Calculated properties

When SnHf3CGe3 [P3m1] is calculated with DFT (LDA), the density of states within about 0.2 eV of the Fermi energy is 0.194 states/eV per atom.

We ran DFT (LDA) on MnP-type NiSi ((100) in-plane biaxial strain of +2%, no out-of-plane cell relaxation) (remark: doubtful) and found that its density of states within about 0.2 eV of the Fermi energy is 0.251 states/eV per atom.

When orthorhombic GeNi [Pnma, orthorhombic] ((001) in-plane biaxial strain of -3%, no out-of-plane cell relaxation) is calculated with DFT-HSE06, the calculated E_gap is 0.00 eV.

When tetragonal At₂Cl₂Cs₂Pb [I4/mmm, tetragonal] ([110] axis strained uniaxially by -2%) is calculated with DFT-PBEsol, the volume per atom is 43.4 Å³ per atom.

We ran DFT-HSE06 on rhombohedral MnSe [R3̄m, rhombohedral] and found that its calculated E_gap is 2.31 eV. As measured, MnSe (NaCl type, Fm-3m) has a band gap of 2.5 eV.

When L12 FePd₃ is calculated with DFT-r2SCAN, the length of lattice vector a is 3.860 Å, the calculated density is 10.83 g/cm³, the ⟨dNN⟩ is 2.730 Å, the min. Pd–1NN distance is 2.730 Å and the maximum first-shell Pd–neighbour separation r_max is 2.730 Å. When it is measured, a = 3.852 Å (AuCu3 type, 296 K, ordered, about 12% Pd on Fe sites, neutron powder diffraction).

We ran SevenNet-l3i5 (machine-learned potential) on rhombohedral GaIrSr₂ [R3m, rhombohedral] and found that its elastic stiffness c44 is 0.39 GPa, its Poisson's ratio (Voigt–Reuss–Hill average) is 0.367, its vL (polycrystal) is 1.921 km s⁻¹, its polycrystalline transverse sound velocity is 0.881 km s⁻¹ and its θD from elastic constants is 90.70 K.

We ran DFT-r2SCAN on orthorhombic Mg₃O₄Zn [Pmmm, orthorhombic] (biaxially strained by +2.4% in the (001) plane) and found that its maximum first-shell Mg–neighbour separation r_max is 2.158 Å and its strain perpendicular to the (001) plane is -1.140 %.

When hexagonal O₃Y₂ [P3̄m1, trigonal] ([11̄00] axis strained uniaxially by +0.75%) is calculated with M06-SX, the calculated E_gap is 6.11 eV. In the lab, unstrained O3Y2 (Ia-3) shows a band gap of 5.6 eV (approximate value).

When chalcopyrite As₂MgSi (biaxially strained by -1% in the (110) plane) is calculated with PET-OMat-S+D3(BJ) (machine-learned potential), the volume per atom is 23.0 Å³ per atom.

When trigonal CdHgTe₈Zn₆ [P3m1, trigonal] is calculated with AK13, the effective mass of electrons is 0.18 m₀.

When orthorhombic AgPd₂Sr₂ [Immm, orthorhombic] is calculated with TPSS, the density of states within about 0.2 eV of the Fermi energy is 0.337 states/eV per atom.

We ran DFT-PBEsol on triclinic AuBaO₄ [P1̄, triclinic] (remark: doubtful: it relaxed to a cell whose proportions differ from the given one's by over 8%) and found that its polycrystalline transverse sound velocity is 1.575 km s⁻¹ and its θD from elastic constants is 209.9 K.

We ran DFT-HSE06 on tetragonal O₂SeSrZr [P4mm, tetragonal] (remark: doubtful: it includes the strain energy of another functional's geometry) and found that its ΔHf is -2.95 eV atom⁻¹.

When trigonal AlAs₂Ga₃P₂ [P3m1, trigonal] ([11̄00] axis strained uniaxially by +1.6%) is calculated with DFT-PBEsol, the E(ε) − E(0) is 2.090 meV per atom and the σ (uniaxial, tension positive) is 1.958 GPa.

We ran DFT-PBEsol on tetragonal Ge₂MgPdSr [I4̄m2, tetragonal] (+1.5% shear, axes [100] and [001]) (remark: without LO-TO splitting) and found that its ω_max(Γ) is 282 cm⁻¹.

We ran MN12-SX on cubic perovskite CsMgCl3 [Pm-3m] and found that its calculated minimum vertical band gap is 6.204 eV. In the lab, CsMgCl3 (P63/mmc) shows a band gap of 8.5 eV.

When cubic AlCu₂Pt [F4̄3m, cubic] is calculated with vdW-DF3-opt1, the density of states within about 0.2 eV of the Fermi energy is 0.315 states/eV per atom, the ⟨vF⟩ is 10.24 10⁵ m/s, the elastic stiffness c11 is 172.6 GPa, the elastic stiffness c12 is 185.3 GPa and the elastic stiffness c44 is 90.34 GPa.

When Sc2ZrN3 [Immm] is calculated with HSE12s, the calculated E_gap is 0.00 eV.

We ran AM05 on orthorhombic CaMgO₂ [Pmmn, orthorhombic] (biaxially strained by +1.6% in the (001) plane) and found that its volume per atom is 12.0 Å³ per atom.

We ran vdW-DF3-opt2 on trigonal C₂Zr₃ [P3̄m1, trigonal] and found that its ΔHf is -0.83 eV atom⁻¹.

When hexagonal CaO [P6₃/mmc, hexagonal] (biaxially strained by -0.75% in the (0001) plane) is calculated with r²SCAN+D4, the static εr is 12.2. In the lab, unstrained CaO (Fm-3m) shows a static permittivity of 11.6.

We ran HSE06+D3 on trigonal CaCdI₆Sr [P312, trigonal] and found that its volume per atom is 42.5 Å³ per atom.

When monoclinic Br₂ClI₆Sc₃ [Cm, monoclinic] is calculated with HSE06+D3(BJ) (remark: doubtful), the mh* (harmonic average over directions) is 1.719 m₀.

When orthorhombic Cl₃Cs₂Tl [Immm, orthorhombic] (biaxially strained by +0.75% in the (001) plane) is calculated with DFT-PBEsol, the E(ε) − E(0) is 0.344 meV per atom and the average of the two in-plane principal stresses (tension taken as positive) is 0.193 GPa.

We ran HISS on tau-AlMn ([100] axis strained uniaxially by +1%) (remark: doubtful) and found that its volume per atom is 16.5 Å³ per atom.

We ran DFT-HSE06 on tetragonal AgGeP₂ [I4̄2d, tetragonal] and found that its density of states within about 0.2 eV of the Fermi energy is 0.416 states/eV per atom.

When polar orthorhombic HfO₂ [Pca2₁, orthorhombic] ([010] axis strained uniaxially by -3%) is calculated with PET-MAD-S 1.6 (machine-learned potential), the volume per atom is 11.0 Å³ per atom. Experiment gives unstrained HfO2 (P21/c) a volume of 11.53 Å³/atom (diffraction).

When tetragonal Ge₂LaMnPd [I4̄m2, tetragonal] (biaxially strained by +1% in the (110) plane) is calculated with DFT-HSE06 (remark: without LO-TO splitting), the ω_max(Γ) is 222 cm⁻¹.

We ran DFT-PBEsol on Cs2TiTeO6 [Fm-3m] (remark: doubtful: two programs disagree under PBEsol) and found that its refractive index at a wavelength of 589 nm is 3.047, its refractive index at a wavelength of 193 nm is 2.371 and its extinction coefficient k at 193 nm is 1.120.

We ran DFT (LDA) on rhombohedral Br₆CsI [R3̄m, rhombohedral] (lattice fixed to that of CsICl₆) and found that its calculated minimum vertical band gap is 0.956 eV.

We ran TASK on orthorhombic Al₂NP [Pmn2₁, orthorhombic] (biaxially strained by -2% in the (001) plane) and found that its calculated E_gap is 1.13 eV.